DFT results

Measurements on unstrained SiC (3-layer polytype, F-43m) find a highest zone-centre phonon of 795 cm⁻¹ (Raman). According to DFT-PBEsol, 2H-SiC (P6$_3$mc, hexagonal) ([0001] axis strained uniaxially by -0.5%) (remark: without LO-TO splitting) has a highest optical phonon frequency at Γ of 833 1/cm.
At the DFT-PBE level, AlGa$_2$AsSb$_2$ (Imm2, orthorhombic) (-3% (001) biaxial strain) shows an E$_{strained}$ − E$_{unstrained}$ of 14.85 meV atom⁻¹ and a mean in-plane stress (negative in compression) of -2.888 GPa.
At the LAK level, CdPbSe$_2$ (P4/mmm, tetragonal) shows a formation energy per atom of -0.63 eV atom⁻¹.
According to DFT (r2SCAN), ScYN$_2$ (P4/mmm, tetragonal) has a hole conductivity effective mass (directional harmonic mean) of 0.361 m0.
According to DFT-PBE, Cr$_4$Hf$_9$P (P6$_3$/mmc, hexagonal) has an a-axis lattice constant of 8.473 Å and a unit-cell edge length c of 8.310 Å.
At the vdW-DF2 level, LuScO$_3$ (R-3c, rhombohedral) (using the YLuO$_3$ cell parameters) shows a theoretical smallest valence-to-conduction band gap at the same k-point of 2.834 eV.
At the SevenNet-l3i5 (machine-learned potential) level, TiZrSn$_2$O$_6$ (Amm2, orthorhombic) shows a mean atomic volume of 14.6 Å³ per atom.
In experiments on FeSe2 (Pnnm), the band gap is 0.9 eV. At the DFT-PBEsol level, marcasite-type FeSe$_2$ (Pnnm, orthorhombic) shows a theoretical VBM–CBM gap of 0.35 eV.
At the LAK level, GaNi$_2$As (Pmc2$_1$, orthorhombic) ([010], [001] shear strain component = +4.5%) shows a near-Fermi-level density of states (DOS, window half-width ≈ 0.2 eV) of 0.340 states/eV per atom.
At the DFT-PBE level, Ti$_3$HfGe$_2$Si$_6$ (P2, monoclinic) (-0.75% (001) biaxial strain) shows a near-Fermi-level density of states (DOS, window half-width ≈ 0.4 eV) of 0.362 states/eV per atom, an E$_{strained}$ − E$_{unstrained}$ of 1.819 meV atom⁻¹ and a mean in-plane stress (negative in compression) of -2.295 GPa.
At the DFT-PBE level, NbVO$_4$ (Cmmm, orthorhombic) (remark: doubtful: it includes the strain energy of another functional's geometry) shows a formation energy per atom of -2.46 eV atom⁻¹.
At the vdW-DF-C09 level, PdCoNi6 (R-3m) (at 5 GPa) shows a net magnetic moment μ of 0.67 Bohr magnetons per atom.
When unstrained Ag (P63/mmc) is measured, the volume is 17.81 Å³/atom (diffraction). At the SCC-DFTB (tight binding) level, hcp Ag (P63/mmc) (-0.75% biaxial strain in the (0001) plane) shows a mean atomic volume of 19.2 Å³ per atom.
At the DFT (r2SCAN) level, LuNbO4 (P-4m2) (at 8 GPa) shows a (V − V$_0$)/V$_0$ of -3.841 %.
At the DFT (LDA) level, SnGe9Si2 (P3m1) (+2.4% biaxial strain in the (0001) plane, other dimensions held) shows a theoretical VBM–CBM gap of 0.00 eV.
At the PBE0@PBE level, In3GaTeSe3 (Pm) shows a theoretical smallest valence-to-conduction band gap at the same k-point of 1.519 eV.